First-principles data

Calculations on the lanthanum scandium aluminum oxide LaScAl2O6 (No. 155) with DFT (PBEsol) (remark: without LO-TO splitting) yield a highest Γ-point phonon frequency of 760 1/cm.
Calculations on intermetallic Al8Sn (No. 139) with PET-MAD-S 1.6 (machine-learned potential) (remark: without LO-TO splitting) yield a highest Γ-point phonon frequency of 294 1/cm.
Calculations on intermetallic Mn2Li5Ga (No. 55) with DFT (PBEsol) (remark: without LO-TO splitting) yield a highest Γ-point phonon frequency of 419 1/cm.
Calculations on KPbF3 (Pm-3m) with SevenNet-l3i5 (machine-learned potential) (remark: without LO-TO splitting) yield a highest Γ-point phonon frequency of 196 1/cm.
With rVV10, we obtain for C10H8Br2Fe (P21) (at 1 GPa) (remark: without LO-TO splitting) a highest Γ-point phonon frequency of 3175 1/cm. Experimentally, C10H8Br2Fe (P21) at ambient pressure has a highest zone-centre phonon of 3110 cm⁻¹ (powder, 295 K, FTIR in KBr pellet).
Calculations on intermetallic V4Nb3 (No. 166) with MACE-MPA-0 (machine-learned potential) (remark: doubtful: it relaxed to a cell whose proportions differ from the given one's by over 8%; without LO-TO splitting) yield a highest Γ-point phonon frequency of 222 1/cm.
With SevenNet-0 (machine-learned potential), we obtain for the cesium potassium copper carbide CsKCu2C4 (No. 123) (remark: without LO-TO splitting) a highest Γ-point phonon frequency of 1925 1/cm.
With MACE-MPA-0 (machine-learned potential), we obtain for the lead tin mercury telluride Pb3Sn2HgTe6 (No. 12) (remark: without LO-TO splitting) a highest Γ-point phonon frequency of 103 1/cm.
Calculations on Cl6Ge2Pb (No. 12) with SevenNet-l3i5 (machine-learned potential) (remark: doubtful: it relaxed to a cell whose proportions differ from the given one's by over 8%; without LO-TO splitting) yield a highest Γ-point phonon frequency of 286 1/cm.
Calculations on intermetallic Ni3AgInBi (No. 187) with PET-OMat-S (machine-learned potential) (remark: without LO-TO splitting) yield a highest Γ-point phonon frequency of 189 1/cm.
Calculations on Sr5N2Se2 (C2/m) with DFT (PBEsol) (remark: without LO-TO splitting) yield a highest Γ-point phonon frequency of 365 1/cm.
With PET-OMat-S (machine-learned potential), we obtain for Mo3Co2NiSi3 (P3m1) (remark: without LO-TO splitting) a highest Γ-point phonon frequency of 354 1/cm.
Calculations on intermetallic Ca2PtAu (No. 38) (uniaxial strain ∥ [100]: -1.2%) with DFT (PBEsol) (remark: without LO-TO splitting) yield a highest Γ-point phonon frequency of 207 1/cm.
With DFT (PBEsol), we obtain for USi3 (uranium trisilicide) (No. 221) (remark: without LO-TO splitting) a highest Γ-point phonon frequency of 326 1/cm.
Calculations on the magnesium lead zinc telluride MgPbZn2Te4 (No. 38) with PET-MAD-S 1.6 (machine-learned potential) (remark: without LO-TO splitting) yield a highest Γ-point phonon frequency of 259 1/cm.
Calculations on intermetallic Ti3AuIn2 (No. 123) with MACE-MPA-0 (machine-learned potential) (remark: without LO-TO splitting) yield a highest Γ-point phonon frequency of 205 1/cm.
With DFT (PBEsol), we obtain for GaO2SSb (No. 99) (remark: without LO-TO splitting) a highest Γ-point phonon frequency of 526 1/cm.
With PET-OMAD-S (machine-learned potential), we obtain for intermetallic Ca2Zn5Al2 (No. 123) (remark: without LO-TO splitting) a highest Γ-point phonon frequency of 309 1/cm.
With DFT (PBEsol), we obtain for M-niobium pentoxide (uniaxial strain ∥ [110]: -1%) (remark: without LO-TO splitting) a highest Γ-point phonon frequency of 1008 1/cm. In the lab, unstrained Nb2O5 (H, P2/m) shows a highest zone-centre phonon of 995 cm⁻¹ (298 K).
Calculations on the lead zinc tin sulfide Pb2Zn3SnS6 (No. 156) with DFT (PBEsol) (remark: without LO-TO splitting) yield a highest Γ-point phonon frequency of 266 1/cm.
Calculations on intermetallic Fe3CoNi8 (No. 12) with MEAM (force field) (remark: without LO-TO splitting) yield a highest Γ-point phonon frequency of 307 1/cm.
With DFT (PBEsol), we obtain for MgSSeZn (No. 6) (+0.8% biaxial strain parallel to (001)) (remark: without LO-TO splitting) a highest Γ-point phonon frequency of 349 1/cm.
Calculations on the niobium silicide Nb4Si3 (No. 139) with PET-OMat-S (machine-learned potential) (remark: without LO-TO splitting) yield a highest Γ-point phonon frequency of 329 1/cm.
With PET-OMat-S (machine-learned potential), we obtain for intermetallic Cu3PtZn (No. 15) (remark: without LO-TO splitting) a highest Γ-point phonon frequency of 230 1/cm.